Computed values

* BaLa₂MgS₅ (I4/mcm), +1% uniaxial strain along [110]: DFT (r2SCAN) length of lattice vector a 8.052 Å, length of lattice vector c 13.93 Å, volumetric mass density 4.412 g/cc, nearest-neighbor distance averaged over all atoms 2.656 Å, distance from barium to the closest atom in its first coordination shell 3.446 Å, maximum distance from Ba to its first-shell neighbors 3.482 Å
* ordered Ga₀.₆₂₅Al₀.₃₇₅P (Amm2): hybrid DFT (HSE06) length of lattice vector a 3.865 Å, length of lattice vector b 15.46 Å, length of lattice vector c 10.93 Å, volumetric mass density 3.445 g/cc, nearest-neighbor distance averaged over all atoms 2.365 Å, distance from gallium to the closest atom in its first coordination shell 2.365 Å
* CGe₃Si₂ (P3m1), +1.5% uniaxial strain along [0001]: DFT (r2SCAN) length of lattice vector a 3.684 Å, length of lattice vector c 18.77 Å, volumetric mass density 4.306 g/cc, nearest-neighbor distance averaged over all atoms 2.196 Å, distance from germanium to the closest atom in its first coordination shell 2.035 Å, maximum distance from Ge to its first-shell neighbors 2.493 Å
* 4H hexagonal Ag, -1% uniaxial strain along [0001]: DFT (r2SCAN) length of lattice vector a 2.899 Å, volumetric mass density 10.38 g/cc, avg. transverse strain εT 0.289 %; vs experiment: unstrained Ag (P63/mmc): a = 2.886, c = 10 Å (diffraction); unstrained Ag (phase not stated): density = 10.5 g/cm³ (293 K, cubic)
* AlO₃Ti (Pnma), +1.5% biaxial strain in the (001) plane: DFT (r2SCAN) length of lattice vector a 5.272 Å, length of lattice vector b 7.207 Å, length of lattice vector c 4.811 Å, volumetric mass density 4.464 g/cc, nearest-neighbor distance averaged over all atoms 1.917 Å, distance from titanium to the closest atom in its first coordination shell 2.035 Å
* AgF₆Na₂Tl (R3), -2% biaxial strain in the (11-20) plane: hybrid DFT (HSE06) length of lattice vector a 5.814 Å, length of lattice vector c 15.26 Å, volumetric mass density 5.162 g/cc, nearest-neighbor distance averaged over all atoms 2.207 Å, distance from sodium to the closest atom in its first coordination shell 2.242 Å, maximum distance from Na to its first-shell neighbors 2.418 Å
* Nb₂O₅ (P1̄): HSE06+D3 length of lattice vector a 3.811 Å, length of lattice vector b 5.207 Å, length of lattice vector c 5.564 Å, volumetric mass density 4.766 g/cc, nearest-neighbor distance averaged over all atoms 1.888 Å, distance from oxygen to the closest atom in its first coordination shell 1.843 Å; vs experiment: Nb2O5 (phase not stated): density = 4.6 g/cm³ (given as specific gravity)
* GaIn₃PdSr (Cm), -0.5% uniaxial strain along [010]: DFT (r2SCAN) length of lattice vector a 16.95 Å, length of lattice vector b 4.521 Å, length of lattice vector c 7.327 Å, volumetric mass density 7.194 g/cc, nearest-neighbor distance averaged over all atoms 2.818 Å, distance from palladium to the closest atom in its first coordination shell 2.530 Å
* β-As₂Cu₂O₇, +0.8% uniaxial strain along [001]: DFT (r2SCAN) length of lattice vector a 7.169 Å, length of lattice vector b 8.237 Å, length of lattice vector c 4.947 Å, volumetric mass density 4.745 g/cc, nearest-neighbor distance averaged over all atoms 1.729 Å, distance from copper to the closest atom in its first coordination shell 1.917 Å; vs experiment: unstrained As2Cu2O7 (monoclinic): density = 4.67 g/cm³
* ordered Pb₂CdO₂Br₀.₅Cl₁.₅ (P1), -1.5% biaxial strain in the (010) plane: r²SCAN+rVV10 length of lattice vector a 6.350 Å, length of lattice vector b 7.065 Å, length of lattice vector c 7.531 Å, volumetric mass density 7.216 g/cc, nearest-neighbor distance averaged over all atoms 2.362 Å, distance from oxygen to the closest atom in its first coordination shell 2.120 Å
* CoPSe (P2₁/c), +2.4% biaxial strain in the (100) plane: hybrid DFT (HSE06) length of lattice vector a 5.724 Å, length of lattice vector b 5.681 Å, length of lattice vector c 5.842 Å, volumetric mass density 6.118 g/cc, nearest-neighbor distance averaged over all atoms 2.255 Å, distance from cobalt to the closest atom in its first coordination shell 2.221 Å; vs experiment: CoPSe (pyrite-type derivative, Pa-3): density = 6.29 g/cm³ (298 K, high-pressure modification, X-ray density)
* antiperovskite Co₄N, at 12 GPa: DFT (r2SCAN) length of lattice vector a 3.651 Å, volumetric mass density 8.520 g/cc, nearest-neighbor distance averaged over all atoms 1.977 Å, distance from nitrogen to the closest atom in its first coordination shell 1.826 Å, maximum distance from N to its first-shell neighbors 1.826 Å, volume change -4.570 %; vs experiment: Co4N (Pm-3m) at ambient pressure: a = 3.738 Å